{"formula": "CuAlTe2", "sg": "I-42d", "case": "Pb substituting for Cu, 1 in 8", "xc": "DFT-r2SCAN", "theoretical width of the largest electronic gap close to EF [eV]": 1.058, "theoretical highest occupied to lowest unoccupied eigenvalue gap [eV]": 0.000, "measured": "undoped CuAlTe2 (I-42d): band gap 2.06 eV"}
{"formula": "HfTaN2", "sg": "P-3m1", "case": "(10-10) surface, 5.2 Å film", "xc": "PET-MAD-S 1.6 (machine-learned potential)", "surface energy [J m-2]": 1.80}
{"formula": "Fe2V3", "sg": "P4/mmm", "case": "(110) facet, film thickness 8.1 Å", "xc": "DFT-r2SCAN", "remark": "doubtful", "mean nearest-neighbor separation [Å]": 2.488, "z_max − z_min of the slab's atomic positions [Å]": 6.342, "shortest nearest-neighbor distance [Å]": 2.440}
{"formula": "CoMoNb2", "sg": "Fm-3m", "case": "(110) facet, film thickness 8.8 Å", "xc": "rev-vdW-DF2", "theoretical Eg [eV]": 0.00}